Crystal & Symmetry & System & experiment & Method & Remark & Result \\
\hline
Sr2Zn3In5 & Ibam & - & - & r2SCAN & - & formation energy -0.40 eV atom⁻¹ \\
ZnIn2SnO6 & R3 & - & - & r2SCAN & - & volumetric mass density 7.04 g/cm^3; signed distance to the hull of all other phases (positive above) 39 meV per atom; E_coh per atom 4.43 eV atom⁻¹ \\
MgMn3Au2Te12 & P21 & - & - & r2SCAN & - & compression modulus 44 GPa \\
Ba6Mg19In4 & C2/m & - & - & r2SCAN & - & modulus of rigidity (G) 23 GPa; Young's modulus E 56 GPa \\
1T-NbSe2 & - & - & NbSe2 (P-6m2): volume 22.24 Å³/atom (diffraction) & rev-vdW-DF2 & - & V/N 21.6 Å³ per atom \\
Ge3I4Br2 & C2/m & - & - & r²SCAN+D4 & - & elongation of the equilibrium morphology 1.01; flatness of the minimum-surface-energy crystal shape 1.82; Wulff area ratio A_{hkl}/A_total for the dominant form 39 %; E_form (5 nm NP) -0.345 eV atom⁻¹ \\
Y8CdMn7O24 & P-1 & - & - & r²SCAN+U & - & largest site-resolved magnetic moment 3.36 μ_B; magnetisation μ0M 0.68 T; ferromagnetic stabilization energy relative to the lowest competing magnetic order 6 meV per magnetic atom \\
Sc4Ir7As6 & Im-3m & (211)-oriented surface & - & r2SCAN & - & E_surf 1.13 J/m² \\
Rb3Na(TeO3)2 & P-3 & (0001) surface, against: Si & - & band alignment (HSE06, as a correction to r²SCAN+rVV10) & - & HSE06 conduction band offset at the most stable surface relative to Si 4.15 eV; HSE06 hole injection barrier from silicon at the most stable surface -0.49 eV; minimum band offset relative to silicon (HSE06) -0.49 eV \\
LiAlGe2N4 & I-42m & - & - & r2SCAN & - & compression modulus 176 GPa \\
Re6GaAs13 & R3m & interstitial H & - & a hydrogen-like model (on r²SCAN's band mass) & a hydrogen-like estimate & donor ionization energy 0.00 eV; min(ET − EV, EC − ET) for the deepest defect level 0.00 eV \\
MoIr2 & Immm & - & - & r2SCAN & - & average energy of a set of vacancies 2.57 eV \\
Ni5Ga2Al & Cmmm & (221) surface, no spin & - & r2SCAN & - & work function Φ 4.88 eV \\
VBr3 & Fddd & - & VBr3 (R-3): formation enthalpy -433.5 kJ/mol, or -1.123 eV/atom (298 K) & r²SCAN+rVV10 & - & formation energy -1.16 eV atom⁻¹ \\
NiZr8As4Te8 & R-3m & - & - & r2SCAN & - & V/N 24.9 Å³ per atom \\
CsRh48Te8 & P-42m & - & - & r²SCAN+rVV10 & - & formation energy -0.09 eV atom⁻¹ \\